Simulation summary

In₂GaAlN₄ (Pm) / r2SCAN meta-GGA / volume: 13.1 Å³ per atom
YTaO₄ (Cmmm) / GGA-PBE / volume: 13.5 Å³ per atom [experiment: YTaO4 (P2/c): volume 12.25 Å³/atom (diffraction)]
tetragonal BiOCl (P4/nmm) / PBE+D3(BJ) / volume: 18.6 Å³ per atom [experiment: volume 18.49 Å³/atom (293 K, diffraction)]
MgCo2O4 (Fd-3m) / MACE-MPA-0 (machine-learned potential) / volume: 10.0 Å³ per atom
NbSiC2 (P63mc) / PET-OMat-S (machine-learned potential) / volume: 12.5 Å³ per atom
W₂Nb₂S₃Se₅ (Pm) / PBE+D3(BJ) / volume: 19.5 Å³ per atom
Ag₃Cd (P6₃/mmc), ε_[112̄0] = +2%, uniaxial / GGA-PBEsol / volume: 17.4 Å³ per atom
Mg₂TiGeO₆ (R3) / SevenNet-0 (machine-learned potential) / volume: 10.3 Å³ per atom